Simulation summary

formula; symmetry; case; theory; result; measured
rhombohedral Al4C3(11-20); -; film thickness 5.0 Å; BLYP; ionization energy 4.18 eV; -
C54 Si2Ti(1 0 0); -; film thickness 3.6 Å; PET-OMat-S (machine-learned potential); surface energy 1.88 J/m2; -
NiSi2Ti(1 0 0); Pmn2_1; film thickness 3.8 Å; vdW-DF2; density of states within about 0.2 eV of the Fermi level 0.613 states/eV per atom; -
ordered Cd0.5Zn1.5SO; Amm2; -; SevenNet-l3i5 (machine-learned potential); energy of formation -0.98 eV/atom; -
Ni3Sb4; C2/m; -; DFT (PBEsol); shortest distance between two atoms 2.539 Å; -
ordered TiPtGe0.5Si0.5; P-4m2; neutral antisite Pt on the Ge sublattice, biaxial ε∥ = -0.75% on (001), 48 atoms/cell; DFT (PBEsol); "net spin moment of the cell 1.992 μB; largest spin moment on one atom 0.168 μB"; -
ordered GaTe0.5Se0.5; R3m; substitutional As on the Se site, with 7.69% arsenic and -0.5% equibiaxial strain parallel to (0001) in the ordered crystal's frame; PBE+D3(BJ); "computed widest gap near the Fermi level 0.220 eV; computed gap between filled and empty levels 0.000 eV"; GaTe0.5Se0.5 (alloy, monoclinic, C2/m): band gap 1.8 eV (nanostructure, photoluminescence)
ordered Ta0.5Nb0.5P(1 0 0); Imm2; film thickness 8.3 Å; DFT (r2SCAN); work function 4.72 eV; -
Zr2AlC MAX phase; P63/mmc; -; PW91; density of states within about 0.4 eV of the Fermi level 0.404 states/eV per atom; -
alpha-GaGeTe; -; -; PBE+D3(BJ); "lattice constant a 4.070 Å; lattice constant c 34.60 Å"; a = 4.05, c = 34.65 Å (rhombohedral)
r-BN; R3m; -; DFT-LDA; computed band gap 3.98 eV; optical gap 5.95 eV (3-layer polytype, 8 K, micro-photoluminescence)
HfNbC2; P4/mmm; Zr substituting for Hf, 1 in 8; DFT (PBEsol); density of states within about 0.4 eV of the Fermi level 0.281 states/eV per atom; -
C2HgPbTi4(11-20); P-6m2; film thickness 6.3 Å; DFT (PBEsol); computed band gap 0.00 eV; -
ordered ZnS0.6Te0.4; C2; -; HSEsol; "computed widest gap near the Fermi level 2.530 eV; computed gap between filled and empty levels 2.530 eV"; -
Fe6GeSi3Sn2; P-6m2; -; WC; computed band gap 0.00 eV; -
O5TaV(0 1 0); P2_1/m; film thickness 5.6 Å; DFT (PBE); ionization energy 6.91 eV; -